First-principles data

CoPd7 in Fm-3m; PET-OMat-S (machine-learned potential); formation energy: 0.02 eV/atom
BaSrTe2 in P4/mmm; r2SCAN meta-GGA; lowest optical phonon at the zone centre (negative if imaginary): 45.03 cm⁻¹; mean lattice thermal conductivity at 300 K: 5.670 W/(m K); lattice thermal conductivity across the c axis at 300 K: 5.870 W/(m K); lattice thermal conductivity along the c axis at 300 K: 5.271 W/(m K); mean lattice thermal conductivity at 300 K with a single isotope of each element: 5.806 W/(m K)
TaAu in P4/nmm; GGA-PBEsol; lowest optical phonon at the zone centre (negative if imaginary): 94.67 cm⁻¹
ZrV5N6 in P-3m1; PET-OMAD-S (machine-learned potential) (remark: without LO-TO splitting); highest zone-center phonon: 633 cm-1
Pd2GeSb in Pmc2_1; GGA-PBEsol; resistivity at 300 K: 28.9 μΩ cm
VCo3Ga4 in P4/mmm; PBEsol+SOC; density of states within about 0.2 eV of the Fermi level: 0.601 states/eV per atom
AuIn in Pm-3m; r2SCAN meta-GGA (remark: without LO-TO splitting); highest zone-center phonon: 74 cm-1
zincblende HgTe, -3% biaxial strain in the (001) plane; HSE06 hybrid DFT; volume: 34.6 Å³/atom [measured: unstrained HgTe (F-43m): volume = 34.01 Å³/atom (diffraction)]
PtAg3 in Pm-3m; WC; formation energy: 0.02 eV/atom
B2NP in P-4m2, -1.5% biaxial strain in the (110) plane; HSE06 hybrid DFT; computed smallest direct gap: 2.097 eV
CaLa2ZrO6 in R3; SevenNet-l3i5 (machine-learned potential) (remark: without LO-TO splitting); highest zone-center phonon: 611 cm-1
Nb2C in P-3m1, +1.6% biaxial strain in the (10-10) plane; SevenNet-0 (machine-learned potential) (remark: without LO-TO splitting); highest zone-center phonon: 528 cm-1
Ir4As4TeSe3 in R3; DFT-LDA (remark: doubtful); electron effective mass: 0.91 m_e
beta-SrCN2 in R-3m; PET-OMat-S (machine-learned potential); mean lattice thermal conductivity at 300 K: 7.122 W/(m K); lattice thermal conductivity across the c axis at 300 K: 7.027 W/(m K); lattice thermal conductivity along the c axis at 300 K: 7.313 W/(m K); mean lattice thermal conductivity at 300 K with a single isotope of each element: 7.146 W/(m K)
Ti2AlN MAX phase, +1% uniaxial strain along [1-100]; GGA-PBEsol; density of states within about 0.2 eV of the Fermi level: 0.465 states/eV per atom; energy relative to the unstrained cell: 1.125 meV/atom; uniaxial stress, positive in tension: 2.873 GPa
InAlN2 in R3m, +0.8% biaxial strain in the (10-10) plane; r2SCAN meta-GGA; energy relative to the unstrained cell: 1.680 meV/atom; mean in-plane stress, positive in tension: 2.623 GPa